Calculated properties

Compound & Symmetry & Case & Method & Volume [Å³/atom] & observed \\
\hline
Al3 C5 Zr3 & P6$_3$/mmc & -1% uniaxial strain along [1-100] & PET-OMat-S (machine-learned potential) & 12.2 & - \\
Cd1 Hg1 S1 Se1 & P3m1 & - & DFT-PBE & 28.4 & - \\
S1 Se3 Ta1 W1 & Pm & +1.5% uniaxial strain along [100] & PBE+D3(BJ) & 20.2 & - \\
TiMo2Si2C5 & R3m & +4.5% uniaxial strain along [1-100] & DFT-PBE & 12.2 & - \\
O6 Ru1 Sr2 Ti1 & I4/m & -3% biaxial strain in the (110) plane & DFT-PBE & 11.8 & - \\
silicon carbide & P-6m2 & - & non-SCC DFTB (tight binding) & 11.6 & SiC (24-layer polytype, R3m): volume = 10.37 Å³/atom (diffraction) \\
Cu1 O8 S2 Sb1 & Pm & - & DFT-PBEsol & 12.9 & - \\
Ag1 Au1 O1 & P4/mmm & at 2.5 GPa & DFT-PBE & 16.1 & - \\
wurtzite aluminum nitride & P6$_3$mc & - & PET-MAD-S 1.6 (machine-learned potential) & 10.4 & volume = 10.43 Å³/atom (diffraction) \\
Ag1 K5 S3 & P-62m & - & DFT-PBEsol & 32.0 & - \\
Al2SbBi & Pm & Pm order with 56% unlike pairs & PET-OMat-S (machine-learned potential) & 31.8 & - \\
Cd1 Pb2 Se1 Te2 & I4mm & - & DFT-PBE & 31.5 & - \\